formula	symmetry	system	functional	remark	result	observed
Pd2Mg3Ca2	C2/m, no. 12	ε_biax = +2% in the (001) plane, all other strains zero	r2SCAN+rVV10	-	density of states within about 0.2 eV of the Fermi level 0.493 states/eV per atom; energy relative to the unstrained cell 6.052 meV/atom; mean in-plane stress, positive in tension 2.026 GPa	-
IrBaH6	R-3m, no. 166	-	r²SCAN	-	magnetic moment 0.12 μB/atom	-
In2MgSe2S2	P1, no. 1	-	r²SCAN	-	mean electronic relative permittivity 5.339; long-wavelength refractive index (mean over directions) 2.311	-
TlMgSb	P4/nmm, no. 129	-	PET-OMAD-S (machine-learned potential)	-	shear modulus (Hill average) 7.55 GPa; Young's modulus (Hill average) 20.95 GPa; elastic constant C11 51.24 GPa; elastic constant C12 24.93 GPa; elastic constant C13 23.26 GPa; elastic constant C33 38.55 GPa	-
Sr3ZnGa3Si2	P-62m	-	MACE-MPA-0 (machine-learned potential)	without LO-TO splitting	highest zone-center phonon 222 cm-1	-
SeICl	P1, no. 1	-	SevenNet-l3i5+D3(BJ) (machine-learned potential)	-	volume 34.5 Å³/atom	-
Fe7Al2	P-3m1	-	MACE-MPA-0 (machine-learned potential)	without LO-TO splitting	highest zone-center phonon 341 cm-1	-
GaZn3N4	P-43m, no. 215	-	HSE06	-	volume 11.8 Å³/atom	-
EuGe2-type BaSi2	-	+5.4% [0001]/[1-100] shear strain	r²SCAN	without LO-TO splitting	highest zone-center phonon 411 cm-1	BaSi2 (orthorhombic, Pnma): highest zone-centre phonon = 486 cm⁻¹ (film, Raman microscopy)
Ti4C3	R3m	-	PET-OMat-S (machine-learned potential)	-	volume 11.7 Å³/atom	-
YHBrI	R3m, no. 160	-	LDA	-	formation energy -1.86 eV/atom	-
Al3GaN4	Cm, no. 8	-	PET-OMAD-S (machine-learned potential)	-	shear modulus (Hill average) 110.2 GPa; Young's modulus (Hill average) 277.4 GPa; Poisson's ratio (Hill average) 0.258; Vickers hardness (empirical estimate) 16.64 GPa; longitudinal speed of sound in a polycrystal 9.185 km/s; transverse speed of sound in a polycrystal 5.243 km/s	-
Al3MgBa	I-4m2, no. 119	-	HSE06	-	elastic constant C33 91.50 GPa; elastic constant C44 49.06 GPa; Poisson's ratio (Hill average) 0.186; longitudinal speed of sound in a polycrystal 5.518 km/s; transverse speed of sound in a polycrystal 3.426 km/s; elastic Debye temperature 384.3 K	-
CaSr2O3	P-3m1, no. 164	+0.5% equibiaxial strain in (0001)	rSCAN	-	energy relative to the unstrained cell 0.437 meV/atom; mean in-plane stress, positive in tension 0.969 GPa	-
wurtzite BeS	-	-	r2SCAN+rVV10	-	volume 14.4 Å³/atom	-
Cu2BaGeS3Se	P1, no. 1	-2% equibiaxial strain in (100)	HSE06	-	calculated band gap 1.78 eV	-
Cu2Mg2Sr	I4/mmm, no. 139	-	HSE06	-	calculated band gap 0.00 eV	-
WHg3N4	I-42m, no. 121	-	r²SCAN	-	lowest optical phonon at the zone centre (negative if imaginary) -27.73 cm⁻¹	-
ZrTe4	P4/mcc	on the lattice of TiTe4	r²SCAN	-	density of states within about 0.2 eV of the Fermi level 0.257 states/eV per atom	-
Zr3In	P63/mmc	-	HSE12s	-	lowest optical phonon at the zone centre (negative if imaginary) 102.3 cm⁻¹	-
SrZnWO5	C2/c	-	HSE06	-	mean distance from the W site to its 6 nearest neighbours 1.907 Å	-
Cs3SeO4H	P-43m, no. 215	-	r²SCAN	-	electron effective mass 0.61 m_e	-
MoV2O8	Cmm2, no. 35	under uniaxial strain of -0.75% in the [010] direction	r²SCAN	doubtful: two programs disagree under PBEsol	lattice constant c 4.168 Å	MoV2O8 (Cmm2): a = 3.62, b = 19.4, c = 4.13 Å (diffraction, on the paper's own axes)
zinc blende MgSe	-	-	r²SCAN	-	volume 26.3 Å³/atom	-